La2Zr2O7 (space group C2/m) | TM | average volume per atom: 18.0 A^3/atom [experiment: La2Zr2O7 (Fd-3m): volume 14.26 Å³/atom (diffraction)]
ScAgHfS4 (space group Imma, #74) | r2SCAN+rVV10 | average volume per atom: 21.6 A^3/atom
HfIrCuAl (space group Imm2, #44) | N12 | average volume per atom: 15.0 A^3/atom
ScLiSe2 (space group R3m, #160) | r²SCAN | average volume per atom: 22.8 A^3/atom